First-principles data

Within GGA-PBE, a half-Heusler ZnLiN(110) slab (d_slab = 10.3 Å) is found to have a calculated E_g^dir of 0.628 eV. As measured, bulk ZnLiN (F-43m) has a band gap of 1.91 eV (at an unstated temperature).

A free-standing 2D crystal of monoclinic ordered In0.75Ga0.25Se0.75S0.25 (Cm, monoclinic) (2-layer) was studied in DFT-LDA, where its calculated E_g^dir equals 1.076 eV.

an orthorhombic ordered Sn0.5Si0.5O2(010) slab (Cmmm, orthorhombic) (d_slab = 12.9 Å) was studied in PBE0@PBE, where its calculated E_g^dir equals 4.115 eV.

tetragonal SnF4 (I4/mmm, tetragonal) was studied in r2SCAN+rVV10, where its calculated E_g^dir equals 4.379 eV.